Compound & Symmetry & Method & Calculated E_g [eV] & observed \\
\hline
K2TiS3 & Amm2 & DFT-HSE06 & 2.31 & - \\
Rb2PtAs2 & Cmcm & DFT-HSE06 & 1.19 & - \\
CaH(BH4) & R3 & DFT-HSE06 & 4.38 & - \\
SeS & C2 & G0W0 with spin-orbit coupling & 2.36 & - \\
Hg3TeI4 & R3c & DFT-r2SCAN & 1.71 & - \\
NaAg2F3 & R-3m & DFT-HSE06 & 1.95 & - \\
CaBi2Te4 & R-3m & r²SCAN+rVV10 & 1.05 & - \\
ReGaSi & I4mm & DFT-HSE06 & 0.62 & - \\
AgLu2CuTe4 & R3m & DFT-HSE06 & 1.25 & - \\
Ag3CrO4Cl & P4/nmm & DFT-HSE06 & 2.28 & - \\
K4(CO3)(O2) & Cm & DFT-r2SCAN & 2.90 & - \\
NbIBr3 & P-1 & DFT-HSE06 & 1.39 & - \\
CsCdSb & P-6m2 & HSEsol & 0.66 & - \\
Ba2La2Mn4O11 & Cmmm & r²SCAN+U & 0.28 & - \\
chalcopyrite BeGeN2 & - & DFT-HSE06 & 4.46 & BeGeN2 (Pmc21): band gap = 4.9 eV (powder, diffuse reflectance) \\
MgCN2 & I-42d & r²SCANh & 5.09 & - \\
KNiSnO4 & P2/c & DFT-r2SCAN & 0.80 & - \\
Lu2Se3 & Pbcn & DFT-HSE06 & 2.55 & - \\
WRhB3 & P63mc & DFT-r2SCAN & 0.00 & - \\
AcMnO3 & Pm-3m & DFT-r2SCAN & 0.00 & - \\
NaScF4 & I4_1/a & DFT-r2SCAN & 6.83 & - \\
GdPtIn & P-62m & DFT-r2SCAN & 0.00 & - \\
Ca2ZnWO6 & P2_1/c & DD-r²SCANH with spin-orbit coupling & 5.34 & - \\
NaHfTaWO8 & I-4 & DFT-HSE06 & 4.71 & - \\
K2BC3N3 & Fdd2 & DFT-HSE06 & 3.44 & - \\
Ca2LaH7 & P3m1 & DFT-r2SCAN & 0.82 & - \\
LiTaS2 & P-6m2 & DFT-HSE06 & 0.83 & - \\
Li4GeO4 & P-1 & DFT-HSE06 & 4.89 & - \\
ThZr2F12 & C2/m & PBE0 & 8.90 & - \\
Ca2Zn2P2Te & R-3m & DFT-HSE06 & 1.42 & - \\
Rh2InPb2 & P6_3/mmc & DFT-r2SCAN & 0.00 & - \\
GaOBr & Pca2_1 & DFT-HSE06 & 3.30 & - \\